DFT results

| formula | space group | case | method | remark | result | experimental value |
|---|---|---|---|---|---|---|
| rocksalt ZrSe | - | - | PBEsol | - | average volume per atom 20 Å^3/atom | - |
| Li2TeO3 | #15 | - | PBE+D3(BJ) | - | electron effective mass 1.61 m_0 | - |
| InGaP2 | #166 | - | r²SCAN | - | formation energy from the elements 0.0 eV atom⁻¹ | - |
| TaNbSi4 | #3 | [001]–[100] shear strain: +2.25% | MACE-MPA-0 (machine-learned potential) | - | energy relative to the unstrained structure 3.203 meV/atom; τ 3.116 GPa | - |
| rocksalt ScN | #225 | [110]–[001] shear strain: +2.25% | r²SCAN | without LO-TO splitting | maximum zone-center phonon frequency (no LO-TO splitting) 307 cm⁻¹ | ScN (Fm-3m): highest zone-centre phonon 340.7 cm⁻¹ (film, spectroscopic ellipsometry) |
| TiBiFe2O6 | #146 | (0001) biaxial strain, ε∥ = +2%, ε⊥ = 0 | CHGNet 0.3.0 (machine-learned potential) | - | energy relative to the unstrained structure 8.795 meV/atom; average in-plane stress (σxx + σyy)/2 (tensile > 0) 5.632 GPa | - |
| rhombohedral AlF3 | - | (0001) biaxial strain, ε = +2% | PBEsol | - | unit cell dimension a 5.079 Å; c 12.46 Å; ρ_calc 3.006 g/cm^3; average distance from each atom to its closest neighbor 1.812 Å; shortest center-to-vertex distance in the Al coordination polyhedron 1.812 Å; longest center-to-vertex distance in the Al coordination polyhedron 1.812 Å | unstrained AlF3 (R-3c): density 3.2 g/cm³; unstrained AlF3 (VF3 type, R-3c): a = 4.925, c = 12.448 Å |
| MgHfN2 | #122 | - | HSE06@PBE | - | computed smallest direct gap 3.835 eV | - |
| Ga2SbAs | #115 | [100]–[001] shear strain: +1.12% | PBE | - | computed smallest direct gap 0.267 eV | unstrained GaAs0.5Sb0.5 (alloy, F-43m): band gap 0.81 eV |
| HfZr2O6 | #164 | - | rSCAN | - | harmonic average of the effective mass of holes over crystal directions 0.711 m_0 | - |
| Hg2Cd2S3Se | P3m1 | -1.5% biaxial strain in the (11-20) plane, other dimensions held | B3PW91 | - | computed smallest direct gap 0.890 eV | - |
| Ga3AlSb4 | #156 | [1-100]–[11-20] shear strain: +0.75% | PBE | - | energy relative to the unstrained structure 0.090 meV/atom; τ 0.174 GPa | - |
| Cs2AgInCl6 double perovskite | #225 | ε_[111] = +2%, uniaxial | PBEsol | doubtful | static εr 10 | - |
| LaCo3B4O12 | #5 | - | PBE+U | - | total magnetic moment per atom 0.2 μB per atom | - |
| Ni3AgBi | P-6m2 | - | LDA | - | lowest Γ-point phonon frequency excluding acoustic modes (imaginary reported as negative) 22.83 cm⁻¹ | - |
| NaTl-type LiZn | Fd-3m | - | PBEsol | - | lowest Γ-point phonon frequency excluding acoustic modes (imaginary reported as negative) 150.2 cm⁻¹ | - |
| SrBiO2Cl | #63 | - | PBEsol | - | polycrystalline shear modulus in the Voigt-Reuss-Hill approximation 16.48 GPa; Young's modulus E in the Hill approximation 44.04 GPa; Poisson's ratio (Hill) 0.336; polycrystalline P-wave velocity 3.286 km/s; polycrystalline transverse sound velocity 1.632 km/s | - |
| Ti2NbVO8 | #35 | - | rev-vdW-DF2 | doubtful: the average over energy may be far from the value at the Fermi level itself, and can even change the other way | electronic density of states near the Fermi level (within about 0.4 eV) 0.394 states/eV per atom; spin polarization P close to the Fermi level 75.82 % | - |
| GeTiO3 | P4mm | - | PBE | - | harmonic average of the effective mass of holes over crystal directions 0.708 m_0 | - |
| Pb2HfZrO6 | #107 | under 5 GPa | optB88-vdW | - | electron effective mass 0.29 m_0 | - |
| Ir3NiSi8 | #166 | - | PET-OMat-S (machine-learned potential) | - | bulk modulus 168 GPa | - |
| VWS3Se | #156 | at the lattice parameters of TaWS3Se | optB88-vdW | - | electronic density of states near the Fermi level (within about 0.2 eV) 0.338 states/eV per atom; spin polarization P close to the Fermi level -52.19 %; highest spin magnetic moment among all atomic sites 0.688 μB | - |
| ZrSi2N4 | #160 | - | HSE06 | - | computed smallest direct gap 3.334 eV | - |
| BiScO3 | #161 | at the lattice parameters of BiFeO3 | PBEsol | - | computed smallest direct gap 2.936 eV | - |